Simulation summary

Crystal & Space group & Theory & Result & measured \\
\hline
tetragonal Nb₃VRu₄ & No. 123 & DFT (r2SCAN) & electrons per atom (filled shells, Nb 4d) 4.1; band centre from the Fermi level (filled shells, Nb 4d) -2.88 eV; electrons per atom (filled shells, V 3d) 3.7; band centre from the Fermi level (filled shells, V 3d) -2.92 eV; electrons per atom (filled shells, Ru 4d) 7.3; band centre from the Fermi level (filled shells, Ru 4d) -3.09 eV & - \\
monoclinic RbCdAuS₂ & No. 13 & r²SCAN+rVV10 & energy above hull 3 meV/atom; cohesive energy 3.26 eV/atom; density 5.72 g/cm³; formation energy with spin-orbit coupling -0.825 eV/atom & - \\
orthorhombic K₂CuCrSe₄ & No. 70 & r²SCAN+rVV10 & computed whole band gap of the insulating spin 1.75 eV & - \\
rhombohedral SbF₃ & No. 148 & r²SCAN+rVV10 & formation energy -2.43 eV per atom & SbF3 (orthorhombic, Ama2): formation enthalpy -915.5 kJ/mol (298 K) \\
YBCO (Ba2YCu3O7) & - & DFT (r2SCAN) & mean interband ε2 from 800 to 2500 nm 6.7 & - \\
tetragonal Hf₂NbZn₃ & No. 123 & DFT (r2SCAN) & resistivity times mean free path along worst axis 55.2 ×10⁻¹⁶ Ω m² & - \\
triclinic MnFe₃Cr₂(PO₄)₆ & No. 1 & r²SCAN+U & net magnetic moment 0.03 μB per atom & - \\
Li3N-type Na₃N & - & DFT (r2SCAN) & reflectance (450 nm) 36 %; reflectance (550 nm) 22 %; reflectance (633 nm) 22 %; reflectance (650 nm) 22 % & - \\
trigonal La₂Ag₂GeSi & No. 156 & DFT (r2SCAN) & computed band gap 0.00 eV & - \\
rhombohedral Ca₃MgPt₈ & No. 160 & DFT (r2SCAN) & field gradient Vzz (Mg) -0.09 ×10²¹ V/m²; field gradient's asymmetry (Mg) 0.00; quadrupole coupling size (Mg) 0.454 MHz; highest NQR line (Mg) 0.136 MHz & - \\
trigonal MgAg₂ZnIn & No. 156 & DFT (r2SCAN) & mean Bader charge (Mg) 1.55 e; mean Bader charge (Ag) -0.92 e; mean Bader charge (Zn) 0.03 e; mean Bader charge (In) 0.26 e & - \\
monoclinic Ca₃Al₂Ge₂ & No. 12 & DFT (r2SCAN) & mean interband ε2 from 800 to 2500 nm 13 & - \\
tetragonal UNiSb₂ & No. 129 & DFT (r2SCAN) & reflectance (450 nm) 47 %; reflectance (550 nm) 45 %; reflectance (633 nm) 54 %; reflectance (650 nm) 55 % & - \\
Ga2S3 & Cm & r²SCAN+rVV10 & electrons per atom (filled shells, Ga 4s) 1.0; band centre from the valence band top (filled shells, Ga 4s) -8.20 eV; electrons per atom (filled shells, Ga 4p) 1.7; electrons per atom (filled shells, S 3p) 4.5; band centre from the valence band top (filled shells, S 3p) -3.24 eV & - \\
CaCuW2O8 & P-1 & DFT (r2SCAN) & elastic constant (C44) 45.5 GPa; elastic constant (C55) 62.7 GPa; elastic constant (C66) 60.5 GPa; elastic constant (C14) -13.0 GPa; elastic constant (C15) -10.6 GPa; elastic constant (C16) 0.5 GPa & - \\
orthorhombic Sc₂Te₃ & No. 43 & hybrid DFT (HSE06) & computed band gap 0.97 eV & - \\
tetragonal Sr₂Pd₄BiSb₃ & No. 115 & DFT (r2SCAN) & formation energy -0.79 eV per atom & - \\
Fe2RuGa & F-43m & DFT (r2SCAN) & elastic constant (C11) 216 GPa; elastic constant (C12) 187 GPa; elastic constant (C44) 104 GPa & - \\
tetragonal TbBi₂O₄I & No. 123 & DFT (r2SCAN) & mean Bader basin volume (Tb) 13.5 Å³; mean Bader basin volume (Bi) 20.5 Å³; mean Bader basin volume (O) 13.5 Å³; mean Bader basin volume (I) 40.2 Å³ & - \\
hexagonal HfPo & No. 194 & DFT (r2SCAN) & bulk modulus 91 GPa & - \\
SrH2 & P63/mmc & DFT (r2SCAN) & bulk modulus 41 GPa & bulk modulus 42.4 GPa (extrapolated to zero pressure from above about 7 GPa, at room temperature, by x-ray diffraction under compression, on a powder) \\
orthorhombic Ti₂AlB₂ & No. 65 & DFT (r2SCAN) & nearest neighbours (B–B) 1.76 Å; nearest neighbours (Ti–B) 2.33 Å; nearest neighbours (Al–B) 2.37 Å & - \\
tetragonal HfPdPtZn & No. 119 & DFT (r2SCAN) & states at Fermi level with spin-orbit coupling 0.22 per eV per atom & - \\
orthorhombic Ni₇UO₂(BO₄)₂(BO₃)₂ & No. 58 & r²SCAN+U & bulk over shear modulus 2.08; longitudinal sound speed 7.06 km/s; transverse sound speed 3.82 km/s; mean sound speed 4.26 km/s; Debye temperature 598 K; minimum lattice thermal conductivity 1.8 W/(m K) & - \\